Computed values

HSE06+D3 predicts that GaP has a V/N of 19.7 Å³/atom. Experimentally, GaP (F-43m) has a volume of 20.24 Å³/atom (diffraction).

MACE-MPA-0 (a learned potential that was trained on PBE), at its own relaxed structure and not DFT's predicts that cubic AlP has a V/N of 20.7 Å³/atom.

rev-vdW-DF2 predicts that rhombohedral TiF3 (R-3c) has a V/N of 15.1 Å³/atom. Experiment gives it a volume of 14.53 Å³/atom (diffraction).

vdW-DF2 predicts that NiLuC2 (#38) has a V/N of 12.5 Å³/atom.